Calculated properties

formula & space group & system & theory & remark & result & measured \\
\hline
Mg2PtPd & P4/mmm & - & HSE06 & doubtful: it includes the strain energy of another functional's geometry & E$_{form}$ -0.94 eV atom⁻¹ & - \\
rhombohedral Au$_4$LiY & #160 & in the YPdAu$_4$ lattice & PBEsol & - & phonon-limited basal-plane resistivity at 300 K 55.62 micro-ohm cm; phonon-limited resistivity along the c axis at 300 K 99.62 micro-ohm cm; electron-phonon coupling constant λ 0.470; electronic mean free path ℓ at 300 K 4.598 nm & - \\
trigonal SnAl$_2$ZnO$_6$ & #164 & +2.4% (0001) biaxial strain & HSE06+D3(BJ) & - & calculated lowest direct bandgap 0.357 eV & - \\
orthorhombic Au$_2$Nb & #71 & - & SCAN & - & E$_{form}$ -0.25 eV atom⁻¹ & - \\
tetragonal AuPt$_2$ & #139 & in the Pt$_2$Pd lattice & optB88-vdW & - & DOS within ~0.2 eV of E$_F$ 1.243 states/eV per atom; ⟨v$_F$⟩ 3.698 10⁵ m/s & - \\
tetragonal VBiO$_4$ & #88 & in the InVO$_4$ lattice & MACE-MPA-0 (machine-learned potential) & without LO-TO splitting & ω$_{max}$(Γ) 861 1/cm & unstrained VBiO4 (C2/c): highest zone-centre phonon = 831 cm⁻¹ (295 K, Raman scattering) \\
orthorhombic ZnAu$_4$Hf & #65 & - & rMS-RPBEl & - & DOS within ~0.2 eV of E$_F$ 0.360 states/eV per atom & - \\
MnCoZn4 & P4/mmm & -3% uniaxial strain along [100] & vdW-DF2 & - & net spin moment 0.42 μ_B/atom & - \\
orthorhombic Ni$_2$PtRu$_3$W$_2$ & #69 & - & PBEsol & - & polycrystalline longitudinal sound velocity 5.797 km/s; transverse acoustic velocity v$_T$ in polycrystalline form 3.138 km/s; elastic Debye temperature θ$_D$ 439.5 K & - \\
La2NiZn & Amm2 & +3% biaxial strain in the (001) plane, other dimensions held & r²SCAN+SOC & - & DOS within ~0.2 eV of E$_F$ 0.900 states/eV per atom; ⟨v$_F$⟩ 2.414 10⁵ m/s & - \\
trigonal GaBNP & #156 & pressure: 6 GPa & r2SCAN & - & volumetric strain -3.219 % & - \\
trigonal ordered In$_{0.25}$Al$_{0.75}$P$_{0.75}$Sb$_{0.25}$ & #156 & - & rVV10 & - & atomic volume 24.6 A^3/atom & - \\